{"formula": "Cu3Mn", "sg": "Pmmm", "case": "+1.5% biaxial strain in the (001) plane", "xc": "PET-OMat-S (machine-learned potential)", "remark": "doubtful: it relaxed to a cell whose proportions differ from the given one's by over 8%", "V/N [Å³/atom]": 13}
{"formula": "HfZrTi₂O₈", "sg": "C222, No. 21", "xc": "GGA-PBE", "remark": "doubtful", "electron band mass [m₀]": 0.81}
{"formula": "VN", "sg": "I4/mmm, No. 139", "case": "constrained to the CrN lattice", "xc": "GGA-PBEsol", "net magnetic moment μ [μ_B/atom]": 0.0}
{"formula": "Ni₃Fe", "sg": "R3̄m, No. 166", "case": "uniaxial strain ε = +2% along [112̄0]", "xc": "EAM (force field)", "elastic strain energy [meV/atom]": 2.023, "uniaxial stress (+ tensile, − compressive) [GPa]": 2.735}
{"formula": "CoNiSi2", "sg": "Pmc21", "case": "at 9 GPa", "xc": "GGA-PBE", "average DOS within approximately ±0.2 eV of the Fermi level [states/eV per atom]": 0.326}
{"formula": "Pb₃ZrSn₂O₉", "sg": "P3̄m1, No. 164", "xc": "PBE0", "theoretical minimum direct band gap [eV]": 4.753}
{"formula": "TiNbN₂", "sg": "P2/m, No. 10", "xc": "r²SCAN", "V/N [Å³/atom]": 10}
{"formula": "MgCuO₂", "sg": "P2₁/m, No. 11", "xc": "r²SCAN", "V/N [Å³/atom]": 10}
{"formula": "LaCo2Ge2", "sg": "I4/mmm", "xc": "GGA-PBE", "calculated density [g/cc]": 7.733, "average nearest-neighbour interatomic distance [Å]": 2.528, "lattice constant a [Å]": 4.067, "unit-cell edge length c [Å]": 10.44, "average Ge-site bond length (4 nearest neighbors) [Å]": 2.359, "measured": "a = 4.11, c = 10.26 Å (powder X-ray diffraction)"}
{"formula": "TaSi₄C₅", "sg": "R3m, No. 160", "xc": "GGA-PBE", "ΔH_f [eV atom⁻¹]": -0.1}
{"formula": "InAlGa2S6", "sg": "Cm", "xc": "MACE-MPA-0 (machine-learned potential)", "lowest zone-centre optic mode frequency (negative when imaginary) [cm-1]": 27.98}
{"formula": "Cu₂InGaO₄", "sg": "C2/m, No. 12", "case": "uniaxial strain ε = -1% along [001]", "xc": "LDA", "theoretical minimum direct band gap [eV]": 0.739}
{"formula": "RuCoNiGe₆", "sg": "P3m1, No. 156", "xc": "GGA-PBE", "average DOS within approximately ±0.2 eV of the Fermi level [states/eV per atom]": 0.486}
{"formula": "ScV₃As₅", "sg": "P6̄2m, No. 189", "case": "at a pressure of 6 GPa", "xc": "MACE-MPA-0 (machine-learned potential)", "remark": "doubtful: it relaxed to a cell whose proportions differ from the given one's by over 8%", "V/N [Å³/atom]": 22}
{"formula": "Tl6SiGeF14", "sg": "Cmmm", "case": "at 6 GPa", "xc": "GGA-PBEsol", "directionally averaged hole effective mass (harmonic mean) [m₀]": 1.018}
{"formula": "GaAl3As3Sb", "sg": "Ima2", "xc": "PET-OMat-S (machine-learned potential)", "shear modulus (VRH average) [GPa]": 35.76, "polycrystalline Young's modulus (Hill) [GPa]": 89.18, "highest zone-center phonon frequency of the computed cell [cm-1]": 354.4, "total-energy difference E − E(ordered R3m) [meV/atom]": 2.944, "ν (Hill average)": 0.247, "estimated Vickers hardness (empirical correlation) [GPa]": 5.399}
{"formula": "Sn₂GeC", "sg": "P3m1, No. 156", "xc": "PET-OMAD-S (machine-learned potential)", "bulk modulus B [GPa]": 73}
{"formula": "LiPbSi", "sg": "P63/mmc", "case": "on the lattice of LiPbGe", "xc": "r²SCAN", "remark": "without LO-TO splitting", "ω_max(Γ) [cm-1]": 284}
{"formula": "AlSc₄N₅", "sg": "I4/m, No. 87", "xc": "r²SCAN", "V/N [Å³/atom]": 11}
{"formula": "Ge₅Sn", "sg": "I4̄m2, No. 119", "case": "uniaxial [001] strain of +1.5%, laterally clamped", "xc": "GFN1-xTB (tight binding)", "elastic strain energy [meV/atom]": 1.707, "uniaxial stress (+ tensile, − compressive) [GPa]": 1.427}
{"formula": "rocksalt GeS", "xc": "rev-vdW-DF2", "ΔH_f [eV atom⁻¹]": -0.4, "measured": "GeS (Pnma): formation enthalpy = -69 kJ/mol, or -0.358 eV/atom (298 K)"}
{"formula": "HfZr₂TiO₈", "sg": "C222, No. 21", "case": "biaxially strained by -3% in the (001) plane", "xc": "LDA", "elastic strain energy [meV/atom]": 14.36, "half-trace of the in-plane stress tensor (compression negative) [GPa]": -5.707}
{"formula": "YCrGe₃", "sg": "P6₃/mmc, No. 194", "case": "AFM, alternating (0001) planes", "xc": "GGA-PBEsol", "theoretical band gap E_g [eV]": 0.0}
{"formula": "scheelite-type BaWO₄", "xc": "r²SCAN", "calculated density [g/cc]": 6.323, "average nearest-neighbour interatomic distance [Å]": 1.952, "lattice constant a [Å]": 5.653, "unit-cell edge length c [Å]": 12.66, "average Ba-site bond length (8 nearest neighbors) [Å]": 2.765, "measured": "density = 6.4 g/cm³ (tetragonal), a = 5.614, c = 12.715 Å (tetragonal)"}